First-principles data

Formula	Space group	Case	Method	Cell volume per atom [Å³ per atom]	experiment
Ni3Ag3Sn2	Pmm2, No. 25	-0.5% biaxial strain in the (010) plane	SevenNet-0 (machine-learned potential)	16.1	-
tetragonal perovskite BTO	-	+1.5% biaxial strain in the (100) plane	PBEsol	12.9	unstrained BaTiO3 (P4mm): volume = 12.86 Å³/atom (diffraction)
cubic zirconium dihydride	-	-	PET-OMat-S (machine-learned potential)	9.3	ZrH2 (I4/mmm): volume = 9.13 Å³/atom (diffraction)
Y2Ga2AlInN6	P1, No. 1	+1.6% biaxial strain in the (001) plane	PBE	14.3	-